{"compound": "SnPb9Si2", "space_group": "P-4m2", "method": "HSE", "electronic DOS in a window of about ±0.4 eV centered on the Fermi energy [states/eV per atom]": 0.185}
{"compound": "Cu2HgSiSeTe3", "space_group": "Cm", "method": "HSE", "calculated band gap E_g [eV]": 0.71}
{"compound": "AgBC4N4", "space_group": "P-43m", "system": "-0.8% uniaxial strain along [001]", "method": "GGA-PBEsol", "atomic volume [Å³/atom]": 18.4}
{"compound": "SrPtCu4", "space_group": "P-6m2", "method": "GGA-PBEsol", "electronic DOS in a window of about ±0.2 eV centered on the Fermi energy [states/eV per atom]": 0.279}
{"compound": "Ir2CuAl4", "space_group": "R-3m", "method": "LDA", "electronic DOS in a window of about ±0.2 eV centered on the Fermi energy [states/eV per atom]": 0.268}
{"compound": "ScZr4TiSn4", "space_group": "P4/m", "method": "PET-OMat-S (machine-learned potential)", "formation energy from the elements [eV per atom]": -0.48}
{"compound": "Ba4ZrTaRu2O12", "space_group": "R-3m", "system": "-1% biaxial strain in the (0001) plane", "method": "r²SCAN", "magnetic moment per atom [Bohr magnetons per atom]": 0.15}
{"compound": "hafnium germanate", "space_group": "I-4m2", "method": "HSE", "elastic constant C33 [GPa]": 284.1, "elastic constant C44 [GPa]": 52.05, "Poisson's ratio (Hill)": 0.350, "longitudinal sound velocity v_l (polycrystalline) [km s⁻¹]": 6.332, "transverse elastic wave velocity in the polycrystal [km s⁻¹]": 3.041, "elastic Debye temperature θ_D [K]": 441.9}
{"compound": "zirconium dialuminide", "space_group": "P6222", "method": "HSE", "electronic DOS in a window of about ±0.2 eV centered on the Fermi energy [states/eV per atom]": 0.700}
{"compound": "KTi2F7", "space_group": "Cmmm", "method": "HSE", "remark": "doubtful", "calculated band gap E_g [eV]": 2.14}
{"compound": "SnReS4", "space_group": "C2/m", "system": "at 6 GPa", "method": "HISS", "magnetic moment per atom [Bohr magnetons per atom]": 0.26}
{"compound": "indium sulfide", "space_group": "R-3c", "system": "+5.4% shear strain between [11-20] and [1-100]", "method": "DD-RSH-CAM", "calculated band gap E_g [eV]": 1.43, "expt.": "unstrained In2S3 (I41/amd): band gap = 2.1 eV"}
{"compound": "WTa2S4Se2", "space_group": "P-6m2", "method": "rev-vdW-DF2", "electronic DOS in a window of about ±0.2 eV centered on the Fermi energy [states/eV per atom]": 0.597}
{"compound": "ZnAlInS2Te2", "space_group": "C2", "method": "WC", "calculated band gap E_g [eV]": 0.90}
{"compound": "TlGaF6", "space_group": "R-3", "method": "HSE", "calculated band gap E_g [eV]": 4.95}
{"compound": "Hg2SnSiP4", "space_group": "Fmm2", "method": "HSE", "remark": "doubtful: it includes the strain energy of another functional's geometry", "E − E(I-4 ordering) [meV per atom]": 47.46}
{"compound": "InGaNSb", "space_group": "P3m1", "system": "on the lattice of InAlNSb", "method": "HSE", "electronic DOS in a window of about ±0.2 eV centered on the Fermi energy [states/eV per atom]": 0.208}
{"compound": "Al8Pb", "space_group": "I4/mmm", "method": "SOGGA", "atomic volume [Å³/atom]": 17.9}
{"compound": "MgZnO2", "space_group": "C2/m", "method": "PET-MAD-S 1.6+D3(BJ) (machine-learned potential)", "atomic volume [Å³/atom]": 9.4}
{"compound": "neptunium monosulfide", "space_group": "Pm-3m", "method": "PBEsol+D3(BJ)", "remark": "without LO-TO splitting", "maximum zone-center phonon frequency (no LO-TO splitting) [1/cm]": 230}
{"compound": "V2WAl", "space_group": "P42/mmc", "method": "PET-OMat-S (machine-learned potential)", "elastic constant C44 [GPa]": 59.39, "Poisson's ratio (Hill)": 0.311, "longitudinal sound velocity v_l (polycrystalline) [km s⁻¹]": 5.606, "transverse elastic wave velocity in the polycrystal [km s⁻¹]": 2.935, "elastic Debye temperature θ_D [K]": 400.5}
{"compound": "NiNb", "space_group": "Pm-3m", "method": "LDA", "atomic volume [Å³/atom]": 13.7}
{"compound": "BaMoSe3", "space_group": "Pm-3m", "method": "r²SCAN", "crystal density [g/cm³]": 6.101, "avg. NN distance r_NN [Å]": 2.728, "a [Å]": 5.039, "⟨d_NN⟩ (Se site, 2-fold coordination) [Å]": 2.520}
{"compound": "C22F14", "space_group": "C2/m", "system": "at 2 GPa", "method": "LDA", "atomic volume [Å³/atom]": 10.2, "expt.": "C22F14 (C2/m) at ambient pressure: volume = 12.50 Å³/atom (diffraction)"}
{"compound": "SiGe3", "space_group": "P3m1", "system": "+3% biaxial strain in the (0001) plane", "method": "r²SCAN", "elastic strain energy [meV per atom]": 21.78, "average in-plane stress (σ_xx + σ_yy)/2 (tensile > 0) [GPa]": 5.114}
{"compound": "In8NAs7", "space_group": "R3", "system": "+3% shear strain between [1-100] and [0001]", "method": "r²SCAN", "elastic strain energy [meV per atom]": 2.048, "τ [GPa]": 0.902}
{"compound": "HfPt2Se6", "space_group": "C2/m", "method": "HSE06+D3(BJ)", "remark": "doubtful: it includes the strain energy of another functional's geometry", "formation energy from the elements [eV per atom]": -0.76}
{"compound": "SnNbMoS6", "space_group": "P3m1", "method": "rev-vdW-DF2", "formation energy from the elements [eV per atom]": -0.75}
{"compound": "HfW3N4", "space_group": "C2/m", "method": "PET-MAD-S 1.6 (machine-learned potential)", "remark": "without LO-TO splitting", "maximum zone-center phonon frequency (no LO-TO splitting) [1/cm]": 621}
{"compound": "Ta3Mo5", "space_group": "Imm2", "system": "-1% biaxial strain in the (100) plane", "method": "PET-OMat-S (machine-learned potential)", "elastic strain energy [meV per atom]": 4.371, "average in-plane stress (σ_xx + σ_yy)/2 (tensile > 0) [GPa]": -4.260}
{"compound": "lithium iron(III) oxide", "space_group": "I41/amd", "system": "spins parallel", "method": "LDA", "electronic DOS in a window of about ±0.4 eV centered on the Fermi energy [states/eV per atom]": 0.686, "spin polarization near E_F [%]": -52.42, "maximum spin magnetic moment on a single atom [Bohr magnetons]": 2.277, "expt.": "LiFeO2 (tetragonal, I41/amd): ordered moment = 4.5 μB (for Fe, 77 K)"}
{"compound": "hemusite (Cu6SnMoS8)", "method": "r²SCAN", "atomic volume [Å³/atom]": 19.6}